## CsRbMg₂Cl₆ (No. 187)
PBE0@PBE results
calculated minimum direct band gap: 7.075 eV

## MgGaAlO₄ (No. 74), biaxially strained by -1.5% in the (001) plane
AM05 results
calculated minimum direct band gap: 4.096 eV

## In₂AlAs₃ (No. 6), under uniaxial strain of -2.4% in the [100] direction
HSE06@PBE results
calculated minimum direct band gap: 0.949 eV

## AgLiCl2 (R-3m), +1% uniaxial strain along [0001]
DFT-r2SCAN results
calculated minimum direct band gap: 3.599 eV

## LaScAl₂O₆ (No. 14), with the lattice vectors of LuScAl₂O₆
DFT-PBE results
calculated minimum direct band gap: 3.670 eV

## cubic CsPbBr3 (Pm-3m), +5.4% shear strain between [001] and [110]
DFT-PBE results
calculated minimum direct band gap: 1.654 eV

## HfSSe (P3m1), +3% shear strain between [0001] and [1-100]
GW (G₀W₀@LDA) results
calculated minimum direct band gap: 2.239 eV

## Cd₂SnGeO₆ (No. 146), biaxially strained by +1.6% in the (0001) plane
HSE06@PBE results
calculated minimum direct band gap: 2.497 eV

## 4H-carborundum, external pressure of 2 GPa
DFT-PBE results
calculated minimum direct band gap: 3.345 eV
experiment: SiC (3C, F-43m) at ambient pressure: smallest direct gap = 6.0 eV (298 K)

## PbGeZrTiO₆ (No. 25)
DFT-PBE results
calculated minimum direct band gap: 2.769 eV

## SnPbO₂ (No. 8)
HSE06@PBE results
calculated minimum direct band gap: 2.225 eV

## artroeite (H₂PbAlO₂F₃), biaxially strained by +2.4% in the (001) plane
HSE06@PBE results
calculated minimum direct band gap: 6.096 eV

## InAlO3 (P63/mmc)
GW (G₀W₀@PBE) results
calculated minimum direct band gap: 4.132 eV

## 4H-germanium carbide, (0001)-plane biaxial strain: +2%, cell clamped out of plane
GW (G₀W₀@PBE) results
calculated minimum direct band gap: 3.463 eV

## cubic zinc monosulfide
GLLB-SC results
calculated minimum direct band gap: 3.742 eV
experiment: band gap = 3.8 eV (sphalerite, p-type)

## In₅GaP₆ (No. 156), under uniaxial strain of +0.75% in the [0001] direction
DFT-PBE results
calculated minimum direct band gap: 0.530 eV

## In₅PAs₄ (No. 160)
r²SCAN+D3(BJ) results
calculated minimum direct band gap: 0.218 eV

## BIBO (BIBO)
DFT-PBEsol results
calculated minimum direct band gap: 4.339 eV

## SnPtS₄, 2D form
DFT-HSE06 results
calculated minimum direct band gap: 2.700 eV

## Mg2SiO4 (P-3m1), +1.5% biaxial strain in the (10-10) plane
HSE06+D3(BJ) results
calculated minimum direct band gap: 6.413 eV
experiment: unstrained Mg2SiO4 (forsterite, Pnma): band gap = 8.8 eV

## SiGe₃ (No. 115)
DFT-HSE06 results
calculated minimum direct band gap: 1.224 eV

## MgCd₂Se₃ (No. 156), P3m1 site ordering, fraction of unlike pairs = 33%
DFT (LDA) results
calculated minimum direct band gap: 0.689 eV

## BiAlO₃ (No. 167)
HSE06@PBE results
calculated minimum direct band gap: 3.699 eV

## Rh₃O₄ (No. 227)
DFT-PBEsol results
remark: doubtful: the gap is so narrow that the bands may be crossed or inverted
calculated minimum direct band gap: 0.075 eV

## InY₂AlN₄ (No. 156), (0001)-plane biaxial strain: +1%, cell clamped out of plane
WC results
calculated minimum direct band gap: 1.060 eV

## In₂Ga₂AlN₅ (No. 20), under uniaxial strain of +0.5% in the [010] direction
DFT-PBE results
calculated minimum direct band gap: 0.659 eV

## CaH2GeO4 (I-42d), at 6 GPa
DFT-r2SCAN results
calculated minimum direct band gap: 5.253 eV

## YGe2SbTe5 (P3m1), -0.75% biaxial strain in the (0001) plane
rev-vdW-DF2 results
calculated minimum direct band gap: 0.559 eV

## GaAlO₃ (No. 161)
DFT-PBEsol results
calculated minimum direct band gap: 3.973 eV
experiment: GaAlO3 (alloy, R-3c): band gap = 6.45 eV (film, XPS energy-loss onset)

## plumbous sulfate (PbSO₄), 2D form, with the lattice vectors of SnSO₄
revPBE results
calculated minimum direct band gap: 4.493 eV

## ruthenium diselenide (RuSe₂) (No. 58)
DFT (LDA) results
calculated minimum direct band gap: 1.162 eV

## germanium(II) fluoride (GeF₂) (No. 62), (001)-plane biaxial strain: +1.5%, cell clamped out of plane
PBE0@PBE results
calculated minimum direct band gap: 6.331 eV